DFT results

[r2SCAN meta-GGA] β-tin Ge: atomic volume = 19 Å³/atom [expt.: Ge (Fd-3m): volume = 22.64 Å³/atom (298 K, diffraction)]
[DFT-LDA] In3BiSeTe5 (Cm, monoclinic): atomic volume = 29 Å³/atom
[PBE+D3(BJ)] 1T-HfS2 (P-3m1), +1% uniaxial strain along [11-20]: atomic volume = 22 Å³/atom
[rev-vdW-DF2] SnGeTe2 (Pmn21, orthorhombic), at 3 GPa: atomic volume = 27 Å³/atom
[PET-OMAD-S (machine-learned potential)] GaScN2 (C2/m, monoclinic): atomic volume = 10 Å³/atom
[RPBE] AlN (Fm-3m): atomic volume = 9 Å³/atom [expt.: AlN (P63mc): volume = 10.43 Å³/atom (diffraction)]
[DFT (PBE)] V3TaC4 (P-6m2, hexagonal): atomic volume = 11 Å³/atom
[DFT (PBE)] Al6Fe5VLu (Imm2, orthorhombic): atomic volume = 14 Å³/atom
[r2SCAN meta-GGA] GaSrGeH (P3m1, trigonal): atomic volume = 19 Å³/atom
[DFT (PBEsol)] GaIn2P3 (P3m1, trigonal), +1.5% biaxial strain in the (0001) plane: atomic volume = 24 Å³/atom
[PET-MAD-S 1.6 (machine-learned potential)] NbTiHfN3 (P3m1, trigonal), -0.8% biaxial strain in the (0001) plane: atomic volume = 11 Å³/atom
[PBE+D3(BJ)] MoWS3Se (P3m1, trigonal): atomic volume = 18 Å³/atom
[PET-OMat-S (machine-learned potential)] SiO2 (I41/amd, tetragonal), at 4 GPa: atomic volume = 9 Å³/atom [expt.: SiO2 (P3221) at ambient pressure: volume = 12.56 Å³/atom (diffraction)]
[BLYP] ZrHfN2 (P4/mmm, tetragonal), -0.5% uniaxial strain along [110]: atomic volume = 12 Å³/atom
[CHGNet 0.3.0 (machine-learned potential)] WRuO5 (Amm2, orthorhombic), +1.5% biaxial strain in the (010) plane: atomic volume = 14 Å³/atom
[PET-MAD-S 1.6 (machine-learned potential)] ScCo3B2 (P6/mmm), -1.5% biaxial strain in the (11-20) plane: atomic volume = 10 Å³/atom [expt.: unstrained ScCo3B2 (P6/mmm): volume = 10.27 Å³/atom (diffraction)]
[DFT (PBE)] CSi9 (I-4, tetragonal): atomic volume = 18 Å³/atom
[GFN1-xTB (tight binding)] PbMo6S8 Chevrel phase: atomic volume = 20 Å³/atom [expt.: volume = 18.63 Å³/atom (diffraction)]
[PET-MAD-S 1.6+D3(BJ) (machine-learned potential)] Cd4TeS3 (P-43m, cubic), +1.6% uniaxial strain along [111]: atomic volume = 27 Å³/atom
[r2SCAN meta-GGA] AlAg2Mg (Fm-3m, cubic): atomic volume = 17 Å³/atom
[DFT (PBE)] orthorhombic NbKO3, started as Amm2: atomic volume = 13 Å³/atom [expt.: volume = 12.94 Å³/atom (diffraction)]
[optB88-vdW] AlSc2Sb3 (P-6m2, hexagonal): atomic volume = 26 Å³/atom
[PET-OMat-S (machine-learned potential)] AlBiO3 (R3m, rhombohedral), +1.5% uniaxial strain along [11-20]: atomic volume = 12 Å³/atom
[PET-OMat-S (machine-learned potential)] D03 Fe3Si: atomic volume = 11 Å³/atom [expt.: volume = 11.34 Å³/atom (diffraction)]